At the r2SCAN level, CaCl2 (Pbcn) shows a density of 2.210 g/cm3, a ⟨dNN⟩ of 2.735 angstrom, a lattice parameter along the a axis of 6.285 angstrom, a lattice constant b of 7.658 angstrom, a unit-cell parameter c of 6.929 angstrom and a shortest interatomic distance involving Ca of 2.735 angstrom. When it is measured, a = 6.268, b = 7.619, c = 6.923 Å (cell quoted from ICSD 56769, on the paper's own axes). When CaCl2 (Pnnm) is measured, the density is 2.15 g/cm³ (given as specific gravity).